tetragonal Rh$_{2}$MnSb in I4/mmm, No. 139 by r2SCAN => formation energy -0.50 eV per atom
monoclinic Mn$_{5}$Ti(PO$_{4}$)$_{6}$ in P2$_{1}$, No. 4 by r2SCAN+U => formation energy -2.44 eV per atom
monoclinic ScHfSi$_{2}$ in P2$_{1}$/m, No. 11 by r2SCAN => formation energy -0.84 eV per atom
cubic antiperovskite Mg$_{3}$PN by r2SCAN => formation energy -0.88 eV per atom
monoclinic V$_{2}$O$_{3}$ in C2/c, No. 15 by r2SCANh => formation energy -2.84 eV per atom [measured: V2O3 (hexagonal, R-3c): formation enthalpy -1218.8 kJ/mol (298 K)]
trigonal CaMn$_{2}$As$_{2}$ in P$\bar{3}$m1, No. 164 by r2SCAN => formation energy -0.92 eV per atom
shandite-type Rh$_{3}$Pb$_{2}$Se$_{2}$ by r2SCAN => formation energy -0.38 eV per atom
ThSiO4 in I41/amd by HSE06 => formation energy -3.50 eV per atom [measured: formation enthalpy -2144 kJ/mol, or -3.703 eV/atom (powder, 298 K, oxide melt solution calorimetry)]